Computed values

r2SCAN meta-GGA gives CdZnSeTe (Pmm2) a unit-cell edge length a of 4.287 Å, a unit-cell edge length b of 4.342 Å, a cell parameter along the c axis of 6.154 Å, a crystal density of 5.572 g/cm³ and a mean nearest-neighbour distance of 2.582 Å.
HSE06 hybrid DFT gives BaHfAs2O8 (P-3, trigonal) a unit-cell edge length a of 5.362 Å, a cell parameter along the c axis of 7.708 Å, a crystal density of 5.136 g/cm³ and a mean nearest-neighbour distance of 1.815 Å.
r2SCAN meta-GGA gives WAu5 (P2/m) (remark: doubtful: the cells may be in different spin or electronic states, so their differences needn't come from the stated change) a unit-cell edge length a of 4.323 Å, a unit-cell edge length b of 3.989 Å, a cell parameter along the c axis of 6.366 Å, a crystal density of 18.79 g/cm³ and a mean nearest-neighbour distance of 2.787 Å.
r2SCAN meta-GGA gives CuSnBi (F-43m, cubic) (pressure: 1.5 GPa) a unit-cell edge length a of 6.580 Å, a crystal density of 9.120 g/cm³, a mean nearest-neighbour distance of 2.849 Å, a min. Cu–1NN distance of 2.849 Å, a longest Cu–neighbour distance in the first coordination sphere of 2.849 Å and a dilatation ΔV/V of -2.087 %.
HSE06 hybrid DFT gives Zn4SSe2Te (Pmm2, orthorhombic) a unit-cell edge length a of 4.070 Å, a unit-cell edge length b of 4.071 Å, a cell parameter along the c axis of 11.44 Å, a crystal density of 5.073 g/cm³, a mean nearest-neighbour distance of 2.463 Å and a min. Te–1NN distance of 2.609 Å.
r2SCAN meta-GGA gives CsVOBrCl3 (P1, triclinic) (ε_biax = +1% in the (100) plane) a unit-cell edge length a of 5.371 Å, a unit-cell edge length b of 6.357 Å, a cell parameter along the c axis of 7.108 Å, a crystal density of 3.120 g/cm³, a mean nearest-neighbour distance of 2.274 Å and a min. Cl–1NN distance of 2.253 Å.
HSE06 hybrid DFT predicts that double perovskite Ca3WO6 (ε_biax = +1.2% in the (100) plane) has a unit-cell edge length a of 5.512 Å, a unit-cell edge length b of 5.877 Å, a cell parameter along the c axis of 9.828 Å, a crystal density of 5.088 g/cm³, a mean nearest-neighbour distance of 2.040 Å and a min. Ca–1NN distance of 2.291 Å. Experimentally, Ca3WO6 (P21/c) has a = 5.54, b = 5.79 Å (powder XRD, on the paper's own axes).
r2SCAN meta-GGA predicts that Ti2InC MAX phase has a unit-cell edge length a of 3.131 Å, a cell parameter along the c axis of 14.14 Å, a crystal density of 6.156 g/cm³, a mean nearest-neighbour distance of 2.347 Å, a min. Ti–1NN distance of 2.122 Å and a longest Ti–neighbour distance in the first coordination sphere of 2.122 Å. When Ti2InC (P63/mmc) is measured, a = 3.134, c = 14.077 Å (polycrystal, X-ray diffraction) and the density is 6.2 g/cm³ (theoretical density from lattice parameters).
r2SCAN meta-GGA gives SrLaPt2As2 (P-3m1, trigonal) a unit-cell edge length a of 4.318 Å, a cell parameter along the c axis of 8.598 Å, a crystal density of 9.170 g/cm³ and a mean nearest-neighbour distance of 2.754 Å.
HSE06 hybrid DFT predicts that beta-WO3 (Pbcn, orthorhombic) (pressure: 6 GPa) has a unit-cell edge length a of 7.237 Å, a unit-cell edge length b of 7.553 Å, a cell parameter along the c axis of 7.325 Å, a crystal density of 7.693 g/cm³ and a dilatation ΔV/V of -9.361 %. Experimentally, WO3 (rhombic, Pbcn) at ambient pressure has a density of 7.16 g/cm³.
r2SCAN meta-GGA predicts that anatase (TiO2) (-0.8% uniaxial deformation along [001]) has a unit-cell edge length a of 3.787 Å, a cell parameter along the c axis of 9.507 Å, a crystal density of 3.891 g/cm³, a mean nearest-neighbour distance of 1.934 Å, a min. O–1NN distance of 1.934 Å and a longest O–neighbour distance in the first coordination sphere of 1.980 Å. As measured, unstrained TiO2 (anatase, I41/amd) has a = 3.8, c = 9.5 Å and a density of 3.84 g/cm³ (theoretical density).
r2SCAN meta-GGA gives ordered InP0.25Sb0.75 (R3m, rhombohedral) (ε_biax = -3% in the (0001) plane) a unit-cell edge length a of 4.388 Å, a cell parameter along the c axis of 45.19 Å, a crystal density of 5.657 g/cm³, a mean nearest-neighbour distance of 2.695 Å, a min. Sb–1NN distance of 2.760 Å and a longest Sb–neighbour distance in the first coordination sphere of 2.836 Å.